crystal  symmetry  method  calculated band gap [eV]  lab value
orthorhombic antiperovskite Sr$_3$SiO  -  HSE06  0.70  band gap = 0.84 eV (powder, diffuse reflectance)
Zr$_2$Ag  I4/mmm  r2SCAN  0.00  -